Calculated properties

r2SCAN meta-GGA predicts that Ni₅Ir₂CoSi₈ in Pm, No. 6 has a lattice constant a of 7.835 Å, a lattice constant b of 3.280 Å, a lattice constant c of 7.837 Å, a density of 7.968 g/cm³, a mean distance to the nearest neighbour of 2.288 Å and a β of the conventional cell of 95.75 °.
DFT (PBE) gives PdRuMn₆N₂ in P4/mmm, No. 123 (remark: doubtful) a lattice constant a of 3.878 Å, a lattice constant c of 7.775 Å, a density of 8.026 g/cm³, a mean distance to the nearest neighbour of 2.093 Å, a shortest distance from Mn to its first shell of neighbours of 1.942 Å and a longest distance from Mn to its first shell of neighbours of 1.946 Å.
DFT (PBE) predicts that Al₉Cr₂Sr in P6/mmm, No. 191 has a lattice constant a of 8.386 Å and a lattice constant c of 3.630 Å.
DFT (PBE) predicts that BaPbTiSnO6 in I-4m2 has a lattice constant a of 5.758 Å, a lattice constant c of 8.143 Å, a density of 7.467 g/cm³ and a mean distance to the nearest neighbour of 2.176 Å.
DFT (PBEsol) predicts that WSnO₅ in Pmn2₁, No. 31 (uniaxial strain ε = -2.4% along [001]) has a lattice constant a of 3.837 Å, a lattice constant b of 3.869 Å, a lattice constant c of 13.13 Å, a density of 6.518 g/cm³, a mean distance to the nearest neighbour of 1.881 Å and a shortest distance from O to its first shell of neighbours of 1.779 Å.
rVV10 gives Ta₃WSe₄Te₄ in P3m1, No. 156 (uniaxial strain ε = +0.5% along [0001]) a lattice constant a of 3.571 Å, a lattice constant c of 27.45 Å, a density of 8.505 g/cm³, a mean distance to the nearest neighbour of 2.706 Å, a shortest distance from Ta to its first shell of neighbours of 2.626 Å and a longest distance from Ta to its first shell of neighbours of 2.830 Å.
DFT (PBEsol) predicts that Ti3MoAl8 in Imm2 has a lattice constant a of 3.901 Å, a lattice constant b of 3.923 Å, a lattice constant c of 24.08 Å, a density of 4.103 g/cm³, a mean distance to the nearest neighbour of 2.686 Å and a shortest distance from Ti to its first shell of neighbours of 2.696 Å.
DFT (PBEsol) gives Ni₂CoFe₂ in R3̄m, No. 166 ((0001) plane strained biaxially by +1.5%) a lattice constant a of 2.499 Å, a lattice constant c of 30.37 Å, a density of 8.736 g/cm³, a mean distance to the nearest neighbour of 2.466 Å, a shortest distance from Fe to its first shell of neighbours of 2.474 Å and a longest distance from Fe to its first shell of neighbours of 2.563 Å.
DFT (PBEsol) predicts that Bi-IV in Cmce, No. 64 ((100) plane strained biaxially by +0.75%) has a lattice constant a of 11.14 Å, a lattice constant b of 6.663 Å, a lattice constant c of 6.671 Å, a density of 11.21 g/cm³, a mean distance to the nearest neighbour of 3.309 Å and a shortest distance from Bi to its first shell of neighbours of 3.255 Å. In the lab, Bi (Cmce) shows a = 4.53, c = 4.87 Å (film, 1 layer, 295 K, STM, on the paper's own axes). In the lab, unstrained Bi (R-3m) shows a density of 9.78 g/cm³.
DFT (PBEsol) gives MgZn2O3 in P3m1 a lattice constant a of 3.231 Å, a lattice constant c of 7.867 Å, a density of 4.742 g/cm³, a mean distance to the nearest neighbour of 1.970 Å, a shortest distance from Mg to its first shell of neighbours of 1.964 Å and a longest distance from Mg to its first shell of neighbours of 1.977 Å.
rev-vdW-DF2 predicts that Ge3Ta5C5Sn3 in P3m1 (at 8 GPa) has a lattice constant a of 3.251 Å, a lattice constant c of 29.08 Å, a density of 9.601 g/cm³, a mean distance to the nearest neighbour of 2.195 Å, a shortest distance from Ta to its first shell of neighbours of 2.019 Å and a longest distance from Ta to its first shell of neighbours of 2.721 Å.
DFT (PBE) gives VWO₄ in Cmmm, No. 65 (uniaxial strain ε = -1% along [010]) a lattice constant a of 6.641 Å, a lattice constant b of 6.784 Å, a lattice constant c of 2.876 Å, a density of 7.659 g/cm³, a mean distance to the nearest neighbour of 1.957 Å and a shortest distance from O to its first shell of neighbours of 1.941 Å.
DFT (PBE) predicts that ZrSi₂O₆ in C222, No. 21 (uniaxial strain ε = -1% along [100]) has a lattice constant a of 5.159 Å, a lattice constant b of 9.990 Å, a lattice constant c of 6.074 Å, a density of 2.582 g/cm³, a mean distance to the nearest neighbour of 1.665 Å and a shortest distance from O to its first shell of neighbours of 1.624 Å.
r2SCAN meta-GGA predicts that NaLaHf2O6 in I-42m (+2% biaxial strain in the (110) plane) has a lattice constant a of 5.680 Å, a lattice constant c of 8.405 Å, a density of 7.535 g/cm³, a mean distance to the nearest neighbour of 2.173 Å, a shortest distance from O to its first shell of neighbours of 2.051 Å and a longest distance from O to its first shell of neighbours of 2.115 Å.
DFT-LDA predicts that HfLi₂O₃ in C2/m, No. 12 ((001) plane strained biaxially by +3%) has a lattice constant a of 9.621 Å, a lattice constant b of 4.247 Å, a lattice constant c of 3.119 Å, a density of 6.263 g/cm³, a mean distance to the nearest neighbour of 2.005 Å and a shortest distance from O to its first shell of neighbours of 1.960 Å. Experiment gives unstrained HfLi2O3 (Cc) a density of 6.54 g/cm³ (directly measured, not X-ray density).
DFT (PBEsol) predicts that TaGaPb₂N₄ in P4mm, No. 99 has a lattice constant a of 3.898 Å, a lattice constant c of 7.702 Å, a density of 10.23 g/cm³, a mean distance to the nearest neighbour of 2.054 Å, a shortest distance from Pb to its first shell of neighbours of 2.250 Å and a longest distance from Pb to its first shell of neighbours of 2.410 Å.